tetragonal CoBe8 (space group I4/mmm, tetragonal) by phonons alone in PBEsol, with the spins held in order, at 300 K -> phonon-limited electron MFP at 300 K 13.0 nm, phonon contribution to the electrical resistivity at 300 K 13.01 μΩ·cm
tetragonal MnCo5Al4 (space group P4/mmm, tetragonal) by phonons alone in PBEsol, with the spins held in order, at 300 K -> phonon-limited electron MFP at 300 K 42.5 nm, phonon contribution to the electrical resistivity at 300 K 12.28 μΩ·cm
Fe3Ni12Zn (space group P4/mmm) by phonons alone in PBEsol, with the spins held in order, at 300 K -> phonon-limited electron MFP at 300 K 54.5 nm, phonon contribution to the electrical resistivity at 300 K 3.82 μΩ·cm
Fe2AlB2 (space group Cmmm) by phonons alone in PBEsol, with the spins held in order, at 300 K -> phonon-limited electron MFP at 300 K 5.8 nm, phonon contribution to the electrical resistivity at 300 K 31.79 μΩ·cm [observed: resistivity = 230 μΩ cm (polycrystal, 295 K)]
triclinic FePt8 (space group P-1, triclinic) by phonons alone in PBEsol, with the spins held in order, at 300 K -> phonon-limited electron MFP at 300 K 5.9 nm, phonon contribution to the electrical resistivity at 300 K 21.55 μΩ·cm
trigonal Ra4Ir2O9 (space group P-3m1, trigonal) by phonons alone in PBEsol, with the spins held in order, at 300 K -> phonon-limited electron MFP at 300 K 3.8 nm, phonon contribution to the electrical resistivity at 300 K 106.01 μΩ·cm
cubic Mn3Co8Si5 (space group Pm-3m, cubic) by phonons alone in PBEsol, with the spins held in order, at 300 K -> phonon-limited electron MFP at 300 K 12.9 nm, phonon contribution to the electrical resistivity at 300 K 16.73 μΩ·cm
trigonal Fe7Co2 (space group P-3m1, trigonal) by phonons alone in PBEsol, with the spins held in order, at 300 K -> phonon-limited electron MFP at 300 K 29.5 nm, phonon contribution to the electrical resistivity at 300 K 5.44 μΩ·cm